Computed values

HSE06 gives silver fluoroborate in Cmcm (with the lattice vectors of NaBF4) a theoretical Eg^dir of 5.420 eV.

HSEsol predicts that Na2MgSiSe4 in I-42m has a theoretical Eg^dir of 3.224 eV.

PBEsol predicts that Cd6TeS4Se in Cm has a theoretical Eg^dir of 0.858 eV.

AM05 gives PbZn4SeTe4 in R3m (with the lattice vectors of CdZn4SeTe4) a theoretical Eg^dir of 0.809 eV.

PBEsol predicts that SnGeSiN4 in Imma has a theoretical Eg^dir of 0.880 eV.

HSE06 gives CsMg4PAs2 in P4/mmm (-1% equibiaxial strain in (100)) a theoretical Eg^dir of 1.933 eV, an E_strain of 1.179 meV/atom and an average in-plane stress (σxx + σyy)/2 (tensile > 0) of -0.729 GPa.

SCAN0 gives Al5P3As2 in R3m a theoretical Eg^dir of 4.045 eV.

B1WC gives CaBeSi2As4 in I-4 a theoretical Eg^dir of 1.635 eV.

HSE06 gives Ag2CdGeSe4 in I-4 a theoretical Eg^dir of 1.143 eV.

GW (G₀W₀@r²SCAN) gives Sc2InN3 in P-3m1 (-1.2% biaxial strain in the (0001) plane) a theoretical Eg^dir of 3.268 eV.

In the lab, AlN (F-43m) shows a smallest direct gap of 5.93 eV (film, spectroscopic ellipsometry). AM05 gives aluminium nitride in F-43m (shear strain of +3.6% between the [001] and [110] directions) a theoretical Eg^dir of 3.947 eV.

HSE12s predicts that AuGaO2 in P63/mmc has a theoretical Eg^dir of 2.796 eV.

TASK predicts that KNa2LaI6 in R3 ((0001) biaxial strain, ε∥ = +1.5%, ε⊥ = 0) has a theoretical Eg^dir of 4.025 eV.

CAM-B3LYP gives ordered InP0.75Sb0.25 in Pmm2 a theoretical Eg^dir of 3.160 eV.

HSE06 predicts that Ag3Hg2In3Te8 in P-4 has a theoretical Eg^dir of 0.669 eV.

HSE06 predicts that K2Sb2STe2Se in P1 has a theoretical Eg^dir of 1.766 eV and a hole effective mass mh* harmonically averaged over directions of 1.720 mₑ.

PBEsol+D3(BJ) predicts that ordered MgPbS0.5Se1.5 in P3m1 has a theoretical Eg^dir of 1.693 eV.

PBE0 predicts that tetragonal zircon bismuth orthovanadate (+1.6% [100] uniaxial strain, lateral dimensions fixed) has a theoretical Eg^dir of 4.700 eV, an E_strain of 2.011 meV/atom and a uniaxial stress (+ tensile, − compressive) of 2.666 GPa.

Experiment gives unstrained Ga2O3 (β, C2/m) a smallest direct gap of 4.9 eV (ARPES). HSE06 predicts that gallia in R3m (-0.5% equibiaxial strain in (0001)) has a theoretical Eg^dir of 3.810 eV.

HSE06 predicts that InGa2Al3As6 in P3m1 (+1.5% equibiaxial strain in (0001)) has a theoretical Eg^dir of 1.188 eV, an E_strain of 5.273 meV/atom and an average in-plane stress (σxx + σyy)/2 (tensile > 0) of 2.308 GPa.

CAM-B3LYP predicts that ordered HgS0.25Se0.5Te0.25 in P3m1 has a theoretical Eg^dir of 1.276 eV.

HSE06 predicts that ordered Mg0.75Cd0.25O in P4/nmm has a theoretical Eg^dir of 4.250 eV.

AM05 gives Be4S3O in P-43m a theoretical Eg^dir of 2.398 eV.

HSE06+D3 gives arsenic sulfoiodide in P21/m a theoretical Eg^dir of 2.234 eV.